DFT-HSE06 predicts that C₂H₄N₄ (space group Cc) has a theoretical minimum direct band gap of 6.77 eV and a theoretical band gap with SOC of 6.77 eV. r2SCAN+rVV10 gives KCdAcBr₆ (space group P3̄1c) a theoretical minimum direct band gap of 4.10 eV and a theoretical band gap with SOC of 4.00 eV. GW (G0W0 from r2SCAN) predicts that Ga3AlO6 (space group P-1) has a theoretical minimum direct band gap of 5.57 eV, a quasiparticle renormalization factor Z at the VBM of 0.79, a QP weight at the CBM of 0.85, a theoretical band gap with SOC of 5.54 eV and a theoretical direct gap Eg,dir with spin-orbit coupling included of 5.57 eV. Measurements on Al0.5Ga1.5O3 (alloy, monoclinic beta, C2/m) find a band gap of 5.15 eV (film, XPS energy loss onset). DFT-HSE06 gives Cs₃CaCd₂Br₉ (space group P3̄m1) a theoretical minimum direct band gap of 3.30 eV, a theoretical band gap with SOC of 3.11 eV and a theoretical direct gap Eg,dir with spin-orbit coupling included of 3.15 eV. DFT-HSE06 predicts that Sr₂Pb(OH)₈ (space group P2₁/c) has a theoretical minimum direct band gap of 4.21 eV, a theoretical band gap with SOC of 4.23 eV and a theoretical direct gap Eg,dir with spin-orbit coupling included of 4.23 eV. DFT-HSE06 gives K2CaMgBi2 (space group P-4m2) a theoretical minimum direct band gap of 1.20 eV, a theoretical band gap with SOC of 0.69 eV and a theoretical direct gap Eg,dir with spin-orbit coupling included of 0.69 eV. DFT-HSE06 predicts that antimony pentoxide (Sb₂O₅) (space group Pbam) has a theoretical minimum direct band gap of 1.89 eV, a theoretical band gap with SOC of 1.15 eV and a theoretical direct gap Eg,dir with spin-orbit coupling included of 1.90 eV. Measurements on Sb2O5 (phase not stated) find a band gap of 3.0 eV (anodic passive film on the metal). DFT-HSE06 predicts that BaC2 (space group C2/c) has a theoretical minimum direct band gap of 3.35 eV and a theoretical band gap with SOC of 3.25 eV. DFT-HSE06 predicts that CuCo₄GaSe₈ (space group F4̄3m) has a theoretical minimum direct band gap of 1.50 eV, a theoretical band gap with SOC of 0.80 eV and a theoretical direct gap Eg,dir with spin-orbit coupling included of 1.35 eV. DFT-HSE06 gives Sr₂(SO₃)(SO₄) (space group Cm) a theoretical minimum direct band gap of 6.69 eV and a theoretical band gap with SOC of 6.64 eV. DFT-HSE06 predicts that MnMoO₃(SeO₃)·H₂O (space group P1̄) has a theoretical minimum direct band gap of 2.75 eV. DFT-HSE06 gives PbCd₂F₈ (space group I4̄2m) a theoretical minimum direct band gap of 4.02 eV, a theoretical band gap with SOC of 3.54 eV and a theoretical direct gap Eg,dir with spin-orbit coupling included of 4.04 eV.